When thortveitite-type Mn2P2O7 (space group C2/m, monoclinic) is calculated with hybrid DFT (HSE06), the largest atomic spin magnetic moment is 4.623 μB.

When ferberite (FeWO4) (space group P2/c, monoclinic) is calculated with LDA+U, the largest atomic spin magnetic moment is 3.579 μB. Experiment gives it an ordered moment of 4.75 μB (for Fe, 30 K, neutron powder diffraction).

When kaliochalcite (KH3Cu2S2O10) is calculated with LDA+U, the largest atomic spin magnetic moment is 0.687 μB.

We ran hybrid DFT (HSE06) on TlCoF3 (space group P4/mmm, tetragonal) and found that its largest atomic spin magnetic moment is 2.786 μB.